First-principles data

* CdMg4S2Se3 (Imm2): r2SCAN+rVV10 atomic volume 25.0 Å³ per atom
* VF3 (Pm-3m), spins parallel: DFT (LDA) atomic volume 13.6 Å³ per atom [expt.: VF3 (R-3c): volume = 12.95 Å³/atom (diffraction)]
* C2N2Se3 (Pnma): SevenNet-l3i5+D3(BJ) (machine-learned potential) atomic volume 20.3 Å³ per atom [expt.: volume = 21.99 Å³/atom (diffraction)]
* CoFe8Pt3 (P2/m): DFT-PBEsol atomic volume 12.3 Å³ per atom
* ScNi2Pt2Au intermetallic (Imm2): PET-MAD-S 1.6 (machine-learned potential) atomic volume 15.0 Å³ per atom
* UFeGa intermetallic (P-62m), uniaxial strain ∥ [0001]: +2.4%: MACE-MPA-0 (machine-learned potential) atomic volume 16.4 Å³ per atom
* HfPtIn5 intermetallic (P4/mmm): WC atomic volume 21.7 Å³ per atom
* platinum cobalt silicide Pt2CoSi (Fmmm): DFT-PBEsol atomic volume 13.1 Å³ per atom
* W6CoPtNi4 intermetallic (Amm2), biaxial ε_∥ = -1.5%, (100) plane: SevenNet-0 (machine-learned potential) atomic volume 13.7 Å³ per atom
* Ti4NO (I4_1md): PET-OMat-S (machine-learned potential) atomic volume 12.4 Å³ per atom
* Ta3V4 intermetallic (I4/mmm): DFT-PBEsol atomic volume 15.0 Å³ per atom
* Zr4N2O5 (I4cm), -2% biaxial strain in the (110) plane: DFT-r2SCAN atomic volume 11.7 Å³ per atom